Calculated properties

[HSE06, with r2SCAN's spin-orbit correction and a shift set by hand] Li2S3Sn (C2/c, No. 15), light: 520, lifetime: 1, gap: HSE06, bands: semilocal, shift: -0.03 (remark: with an input set by hand): computed bandgap of the PV cell absorber = 2.27 eV; vs experiment: band gap 2.38 eV (monoclinic)
[r2SCAN+U] BaTi5O11 (P21/c): V/N = 11.9 Å3/atom; vs experiment: volume 11.77 Å³/atom (diffraction)
[HSE06, with r2SCAN's spin-orbit correction] Ag2HgS3SiTe (Cm, No. 8): computed bandgap of the PV cell absorber = 1.09 eV
[PBEsol+DMFT at 600 K with a fixed double counting] Al2Mn (I4/mmm, No. 139): spectral weight on magnetic ions normalised to the total at the poorer edge of the DMFT energy gap, assigned 0 if there is no gap or a broad band sets it = 0.00 %
[HSE06] Cr2(PO4)(P2O7) (C2/c): computed lowest direct bandgap = 0.56 eV, density ρ = 3.23 g/cm3, E_hull (compound itself excluded from the hull) = 61 meV atom⁻¹
[r2SCAN] Mg4PdPt (I422): total magnetic moment per atom = 0.00 μB per atom
[r2SCAN] AsGaSc2(111) slab (Cmcm, No. 63): surface energy = 0.99 J/m2
[r2SCAN] GeS4Zn2 (I-42m, No. 121): density ρ = 3.70 g/cm3, E_hull (compound itself excluded from the hull) = 7 meV atom⁻¹, E_coh = 3.39 eV atom⁻¹
[r2SCAN] Ca2Fe7O11 (C2/m): total magnetic moment per atom = 0.00 μB per atom
[r2SCAN] cadmium hafnate (Pnma, No. 62): ΔH_f = -2.77 eV atom⁻¹
[r2SCAN+rVV10] Sb2Se2Te (C2/m, No. 12): total magnetic moment per atom = 0.00 μB per atom
[r2SCAN] InMgSc (P63/mmc, No. 194): bulk elastic modulus = 62 GPa
[r2SCAN] AlNb3O9 (P-6c2, No. 188): V/N = 19.4 Å3/atom
[r2SCAN] B-type yttrium sesquioxide: V/N = 13.8 Å3/atom; vs experiment: Y2O3 (Ia-3): volume 14.91 Å³/atom (diffraction)
[r2SCAN] BFe2Ni(021) slab (Pnma, No. 62): surface energy = 2.55 J/m2
[spin-polarised G₀W₀@HSE06 (with r2SCAN+U's spin-orbit coupling added)] CrF6Hf (I4/mmm, No. 139): conduction band edge spin splitting (HSE06+G0W0 with SOC) = 0.00 eV, HSE06+G0W0 band gap with spin-orbit coupling = 6.42 eV, E(lowest empty d) − E_CBM (G₀W₀/HSE06 + SOC) = 0.45 eV